Calculated properties

r2SCAN+SOC run on CuIn₂ intermetallic (I4₁/acd), neutral vacant Cu site (VCu), 24 atoms per supercell finished: average DOS within approximately ±0.4 eV of the Fermi level = 0.313 states/eV per atom
r2SCAN+D3(BJ) run on HfTiSnS₆ (hafnium titanium tin sulfide) (R3), nanosheet, 1-layer slab (remark: doubtful) finished: cleavage energy Ecl = 0.33 J m-2
TPSS run on InAl2Sb3 (Imm2), (010) surface, 6.7 Å film finished: CBM depth below vacuum = 4.75 eV
DFT (r2SCAN) run on YScGe₄ (yttrium scandium germanide) (P2/c) finished: volume per atom = 20.7 Å^3/atom
DFT (r2SCAN) run on Pt₃Pd₂Zn₄ intermetallic (P-3m1), (11-20) surface plane, 6.4 Å slab finished: surface formation energy = 1.46 J m-2
DFT-LDA run on Y₂IrPd₃Ga₄ intermetallic (P-4m2), substitutional Pt on the Ir site (PtIr), site fraction 1/4 finished: average DOS within approximately ±0.4 eV of the Fermi level = 0.556 states/eV per atom
DFT (PBEsol) run on RuNi₇ intermetallic (Fm-3m), substitutional Pd on the Ru site (PdRu), site fraction 1/4 finished: average DOS within approximately ±0.4 eV of the Fermi level = 1.604 states/eV per atom, spin polarisation near the Fermi level = -35.86 %, total magnetic moment per cell = 15.13 Bohr magnetons, largest local spin magnetic moment μ_spin = 0.799 Bohr magnetons
PET-OMat-S (machine-learned potential) run on NbNi₂Al intermetallic (P6₃/mmc) (remark: without LO-TO splitting) finished: ω_max(Γ) = 371 cm^-1
DFT (PBEsol) run on Ca₂Pt₂SiGe₅ (Amm2) finished: average DOS within approximately ±0.4 eV of the Fermi level = 0.314 states/eV per atom
DD-r2SCANH run on NiAs-type MgTe (P63/mmc), Be substituting for Mg, 12.5% Be finished: calculated width of the largest electronic gap close to EF = 2.030 eV, calculated energy gap between occupied and unoccupied states = 2.030 eV; vs lab value: undoped MgTe (F-43m): band gap 3.5 eV (quoted in the Experimental column of Table 1)
GAM run on PdIn2 (I4/mcm), neutral Pd vacancy, 24-atom cell finished: average DOS within approximately ±0.4 eV of the Fermi level = 0.437 states/eV per atom
r2SCAN+rVV10 run on CdHgOSe (Pca21), (100) surface, 16.7 Å film (remark: doubtful: it includes the strain energy of another functional's geometry) finished: surface formation energy = 0.54 J m-2
DFT-LDA run on Zr₃TaS₈ (zirconium tantalum sulfide) (R-3m) (remark: doubtful: it includes the strain energy of another functional's geometry) finished: ΔEf = -1.54 eV/atom
r2SCAN+rVV10 run on MgCd₂ZnO₄ (magnesium cadmium zinc oxide) (C2/m), (010) surface plane, 4.7 Å slab finished: workfunction = 4.71 eV
HSE12 run on Tl₂GeF₆ (P-3m1), (11-20) surface plane, 11.6 Å slab finished: CBM depth below vacuum = 2.39 eV
DFT (PBEsol) run on Rb₂LiAsO₄ (P2₁), substitutional Ba on the Rb site (BaRb) (7-fold site), site fraction 1/8 (remark: doubtful: it relaxed to a cell whose proportions differ from the given one's by over 8%) finished: total magnetic moment per cell = 1 Bohr magnetons, largest local spin magnetic moment μ_spin = 0.227 Bohr magnetons
r2SCAN+SOC run on Nb5Pd2 (I4/mmm), (100) surface, 6.6 Å film finished: workfunction = 3.74 eV
vdW-DF-cx run on Sc2ZrIn (I4/mmm), (100) surface, 10.9 Å film finished: workfunction = 3.53 eV
hybrid DFT (HSE06) run on Cs₂Hg₃Ge₂S₈ (P-1), neutral H in an interstitial position (Hᵢ), 30 atoms per supercell finished: calculated width of the largest electronic gap close to EF = 2.552 eV, calculated energy gap between occupied and unoccupied states = 0.000 eV
hybrid DFT (HSE06) run on NiCuC₄N₄, nanosheet (remark: doubtful: a hybrid seldom loses a moment, so this one has probably kept a false state from its start) finished: calculated width of the largest electronic gap close to EF = 2.652 eV, calculated energy gap between occupied and unoccupied states = 0.313 eV, largest local spin magnetic moment μ_spin = 0.000 Bohr magnetons
DFT (r2SCAN) run on Mg₄YPt₅ intermetallic (P4/mmm) finished: cell parameter a = 3.348 Å, cell parameter along the c axis = 14.97 Å, density = 11.49 g/cm³, average nearest-neighbor distance ⟨dNN⟩ = 2.780 Å, minimum interatomic distance = 2.748 Å
HISS run on Ba₃Ga₃Si₂TaO₁₄ (P321), substitutional Zn on the Ga site (ZnGa), site fraction 1/6 finished: calculated width of the largest electronic gap close to EF = 4.945 eV, calculated energy gap between occupied and unoccupied states = 0.403 eV, total magnetic moment per cell = 1 Bohr magnetons, largest local spin magnetic moment μ_spin = 0.382 Bohr magnetons
DFT (PBEsol) run on CdHg3ZnSe5 (Imm2), (010) surface, 8.5 Å film finished: ionization potential (IP) = 5.37 eV
hybrid DFT (HSE06) run on TaNb6 (I4/mmm), (100) surface, 6.5 Å film (remark: doubtful: the cells may differ in a second way, such as a distortion that only some of them made, so their differences needn't come from the stated change) finished: workfunction = 3.62 eV
LAK run on TaTiWMo5 (P42/mmc) finished: average DOS within approximately ±0.4 eV of the Fermi level = 0.629 states/eV per atom
PET-MAD-S 1.6 (machine-learned potential) run on ScRh2Pt (P4/mmm), Hf substituting for Sc, 1 in 8 finished: energy of substitution = -0.47 eV
DFT (r2SCAN) run on Co₃PtNi₂ intermetallic (P3m1), (11-20) surface plane, 5.1 Å slab finished: average DOS within approximately ±0.2 eV of the Fermi level = 0.881 states/eV per atom, spin polarisation near the Fermi level = -56.68 %, largest local spin magnetic moment μ_spin = 2.150 Bohr magnetons
HISS run on Sn₄SeTe₃ (P2/c), (110) surface plane, 11.1 Å slab finished: CBM depth below vacuum = 3.61 eV
hybrid DFT (HSE06) run on 3C-SiC, substitutional Br on the C site (BrC), 12.5% Br doping finished: calculated width of the largest electronic gap close to EF = 1.673 eV, calculated energy gap between occupied and unoccupied states = 0.000 eV; vs lab value: undoped SiC (β, sphalerite, F-43m): band gap 2.3 eV (298 K)
DFT (PBEsol) run on Cu2Sb-type MnAlGe (P4/nmm), Sb substituting for Ge, 1 in 8 finished: average DOS within approximately ±0.4 eV of the Fermi level = 0.576 states/eV per atom, spin polarisation near the Fermi level = -43.47 %, total magnetic moment per cell = 13.12 Bohr magnetons, largest local spin magnetic moment μ_spin = 1.844 Bohr magnetons
SCAN+rVV10 run on Rb₂O₄ICl (C2/m) (remark: doubtful: it includes the strain energy of another functional's geometry) finished: energy relative to the composition-weighted average of RbO₂Cl and RbO₂I in their Cmcm forms = 19.45 meV atom⁻¹
DFT (PBEsol) run on LiAgSO4 (I-4), Mn substituting for Ag, 1 in 5 (remark: doubtful: the moment doesn't fit the electron count, so bands are partly filled on this k-mesh) finished: calculated width of the largest electronic gap close to EF = 1.914 eV, calculated energy gap between occupied and unoccupied states = 0.000 eV